DFT results

compound & symmetry & case & method & remark & result & measured \\
\hline
PdSe2 & Pa-3 & (100) surface, 12.4 Å film & DFT-LDA & - & electron work function 5.08 eV & PdSe2 (puckered pentagonal layered, Pbca): work function 4.88 eV (film, 20 layers, Kelvin probe force microscopy) \\
CoAl & R-3m & - & GGA-PBE & - & lattice constant a 4.031 Å; c lattice constant 4.939 Å; density ρ 6.157 g/cm3; mean distance to the closest neighbouring atom 2.469 Å; average bond length from Co to its 8 closest atoms 2.469 Å & CoAl (Pm-3m): density 6.07 g/cm³ (pycnometric) \\
orthorhombic MgSiN2 & Pna21 & - & PET-OMAD-S (machine-learned potential) & - & atomic volume 10.7 Å^3/atom & - \\
PtNiAl$_{2}$ & I4/mmm, tetragonal & - & r²SCAN & - & DOS within ~0.2 eV of E$_{F}$ 0.397 states/eV per atom & - \\
Sr$_{2}$GaSbO$_{6}$ & P4/mbm, tetragonal & point defect V$_{\mathrm{Ga}}$ (q = 0), 40-atom cell & r²SCAN & doubtful & total spin moment m$_{s}$ of the cell 3 Bohr magnetons & - \\
epsilon-Cu3Sn & Pmmn & - & DFT-LDA & - & atomic volume 13.4 Å^3/atom & volume 14.05 Å³/atom (diffraction) \\
In$_{3}$AsSb$_{2}$ & P3m1, trigonal & point defect In$_{\mathrm{As}}$ (q = 0), 24-atom cell & revPBE & - & DOS within ~0.4 eV of E$_{F}$ 0.237 states/eV per atom & - \\
InGaAlP$_{3}$ & Cm, monoclinic & - & GGA-PBEsol & - & ΔH$_{f}$ -0.38 eV/atom & - \\
Fe3Sn & - & (0001) film, about 8 Å thick & GGA-PBE & - & total magnetic moment per atom 1.68 Bohr magnetons per atom & - \\
Si$_{2}$CGe (11$\bar{2}$0) surface & R3m, rhombohedral & 6.9 Å film & GGA-PBEsol & - & electron work function 4.51 eV & - \\
OsSbS (001) surface & P2$_{1}$/c, monoclinic & 11.6 Å film & GGA-PBEsol & - & mean distance to the closest neighbouring atom 2.381 Å; film thickness (nucleus to nucleus) 9.836 Å; minimum distance between any two atoms 2.249 Å & - \\
NaCuO & I4/mmm & neutral Na vacancy, 36-atom cell, from the pure elements & GGA-PBE & - & E$_{form}$ 2.41 eV & - \\